| Formula | Space group | measured | Theory | Result |
|---|---|---|---|---|
| Ba2RhGe | Amm2 | - | DFT (r2SCAN) | volume 32 Å³ per atom |
| vacancy-ordered double perovskite Cl6Cs2Hf | - | optical gap = 5.6 eV (powder, photoluminescence excitation maximum of the intrinsic 375 nm emission) | DD-r2SCANH with spin-orbit coupling | calculated band gap 7.3 eV |
| PdCrO2 | R-3m | ordered moment = 2.2 μB (for Cr, at 2 K, by neutron diffraction, on a single crystal) | DFT (r2SCAN) | largest atomic moment 2.34 μB; magnetisation 0.00 T; size of the spin polarisation at Fermi level 0.0 %; lead of parallel spins over the best other order -38 meV per magnetic atom |
| CaLaSi4 | P6/mmm | - | DFT (r2SCAN) | calculated band gap 0.0 eV |
| GeMg2P4Sn | I-4 | - | DFT (LDA) | net moment 0.0 μB per atom |
| CuTlSi2P4 | I-4 | - | DFT (r2SCAN) | mean electron mass 0.38 electron masses |
| BaGaSnH | P3m1 | - | hybrid DFT (HSE06) | calculated least direct gap 0.90 eV |
| Al3Sb3Se2Zn2 | C2 | - | a calculation of effective masses (r2SCAN on HSE06's structure, without spin-orbit coupling) | mean hole mass 0.64 mₑ; density-of-states mass of the electrons 0.12 mₑ; electron mass in the lightest direction 0.12 mₑ; electron mass in the heaviest direction 0.13 mₑ; electrons' distance to the next band at their edge 1.94 eV; density-of-states mass of the holes 1.65 mₑ |